Calculated properties

compound	symmetry	functional	result	expt.
CsYTe3O8	R-3	BLYP	ΔEf -1.70 eV/atom	-
cubic Cr3Si	#223	r2SCAN+D4	elastic stiffness coefficient c33 411 GPa; elastic stiffness coefficient c44 154 GPa; elastic stiffness coefficient c66 154 GPa	C44 129 GPa